## Ti3Ag2 [I4/mmm], neutral Ti-on-Ag antisite, 25-atom cell, Ag-rich
r²SCAN results
ΔE<sub>f</sub>: 0.85 eV

## Ti<sub>8</sub>C<sub>4</sub>N [R-3m], W at the Ti position (WTi) (4-fold site), site fraction 1/16
r²SCAN results
electronic density of states near the Fermi level (within about 0.4 eV): 0.458 states/eV per atom

## SrLa7 [Immm], (100) surface, 5.5 Å film
r²SCAN results
surface energy per unit area: 0.76 J/m^2

## CoCuAl<sub>3</sub> [R3m], (11-20)-oriented surface, 8.2 Å thick
HSE results
electronic density of states near the Fermi level (within about 0.2 eV): 0.258 states/eV per atom
spin polarisation in the vicinity of the Fermi level: 10.25 %
maximum local spin moment: 1.887 μ_B

## Mg<sub>2</sub>Pt [I4/mcm]
HSEsol results
electronic density of states near the Fermi level (within about 0.4 eV): 0.259 states/eV per atom

## Ni<sub>4</sub>Zn, (110)-cut slab, parent-cubic {210} orientation, thickness of about 12 Å, with replacement of the outermost nickel by platinum
PBEsol+DMFT results
calculated band-gap energy: 0.00 eV

## LiH2AsOF6 [Imma], neutral F vacancy (site 1 of 2), 44-atom cell, from the pure elements
GGA-PBEsol results
ΔE<sub>f</sub>: 3.88 eV

## UCu<sub>2</sub>Si<sub>2</sub> [P4/nmm]
GGA-PBEsol results
cell volume per atom: 15.2 Å³ per atom
experiment: UCu2Si2 (I4/mmm): volume 15.75 Å³/atom (diffraction)

## Ba6Mg6In4GaGe [P-62m]
PET-MAD-S 1.6 (machine-learned potential) results
elastic constant C<sub>44</sub>: 23.78 GPa
maximum phonon frequency at Γ (simulation cell): 189.4 cm⁻¹
mixing energy relative to Ba<sub>3</sub>Mg<sub>3</sub>In<sub>2</sub>Ga and Ba<sub>3</sub>Mg<sub>3</sub>In<sub>2</sub>Ge in the P-62m structure: -1.212 meV per atom
ν<sub>H</sub>: 0.290
longitudinal sound speed in the polycrystalline material: 3.208 km s⁻¹
transverse wave speed c<sub>T</sub> in a polycrystalline solid: 1.745 km s⁻¹

## Ba<sub>2</sub>AuCu [Pmc2<sub>1</sub>], neutral missing Cu atom (VCu), 32-atom cell, chemical potentials of the pure elements
GGA-PBEsol results
ΔE<sub>f</sub>: 0.07 eV

## YRhAl5 [P4/mmm], Cd substituting for Al (12-fold site), 2.5% Cd
r2SCAN+SOC results
remark: doubtful: the k-mesh, or the interpolation on it, may be too coarse
electronic density of states near the Fermi level (within about 0.4 eV): 0.242 states/eV per atom

## Zn<sub>3</sub>N<sub>2</sub> [Ia-3], S at the N position (SN) (site 2 of 2), site fraction 1/16
GGA-PBEsol results
remark: doubtful
substitution energy: -0.26 eV

## Zn<sub>3</sub>Si<sub>3</sub>WO<sub>12</sub> [R3]
WC results
calculated maximum bandgap in the neighbourhood of the Fermi energy: 3.612 eV
calculated energy of the lowest unoccupied state relative to the highest occupied state: 3.612 eV

## SrNi4O8 [R-3m], Mg substituting for Ni (site 1 of 2), 6.25% Mg
HSE results
total spin magnetic moment of the cell: 6 μ_B
maximum local spin moment: 1.671 μ_B

## Sr<sub>2</sub>P<sub>2</sub>O<sub>7</sub> [C2/m]
SevenNet-0+D3(BJ) (machine-learned potential) results
isotropic shear modulus μ (Hill approximation): 23.00 GPa
polycrystalline Young's modulus (Hill): 62.87 GPa
ν<sub>H</sub>: 0.367
longitudinal sound speed in the polycrystalline material: 5.541 km s⁻¹
transverse wave speed c<sub>T</sub> in a polycrystalline solid: 2.542 km s⁻¹
Debye temperature from elastic wave velocities: 347.3 K

## LiCdBO<sub>3</sub> [P-1]
PET-OMAD-S (machine-learned potential) results
cell volume per atom: 11.0 Å³ per atom
experiment: volume 10.99 Å³/atom (diffraction)

## CsCaSbBr<sub>6</sub> [P312], (11-20)-oriented surface, 11.0 Å thick
HISS results
IP: 7.41 eV

## SrCo<sub>2</sub>Zn<sub>3</sub> [P6/mmm], neutral missing Sr atom (VSr), supercell size: 36 atoms
r²SCAN results
maximum local spin moment: 1.625 μ_B

## Ag<sub>2</sub>Cu<sub>5</sub> [R-3m], (0001)-oriented surface, 14.8 Å thick
PET-OMat-S (machine-learned potential) results
surface energy per unit area: 0.71 J/m^2

## γ-MnP<sub>4</sub>, As at the P position (AsP) (site 8 of 8), site fraction 1/32
HSE results
calculated maximum bandgap in the neighbourhood of the Fermi energy: 1.700 eV
calculated energy of the lowest unoccupied state relative to the highest occupied state: 1.700 eV
experiment: undoped MnP4 (monoclinic 8-layer (8L), C2/c): band gap 0.28 eV (single crystal, thermal gap, twice the resistivity activation energy, resistivity vs temperature)

## SrMg<sub>2</sub>F<sub>6</sub> [P-31m], (11-20)-oriented surface, 10.5 Å thick
r²SCAN results
IP: 8.78 eV

## TaWCr<sub>4</sub> [F-43m], neutral missing Cr atom (VCr), supercell size: 24 atoms
SCAN+rVV10 results
electronic density of states near the Fermi level (within about 0.4 eV): 0.964 states/eV per atom

## SnGePt<sub>2</sub>O<sub>8</sub> [Immm]
SevenNet-0 (machine-learned potential) results
Debye temperature from elastic wave velocities: 413.6 K

## Co<sub>3</sub>Cu [P-6m2]
PET-OMat-S (machine-learned potential) results
cell volume per atom: 11.1 Å³ per atom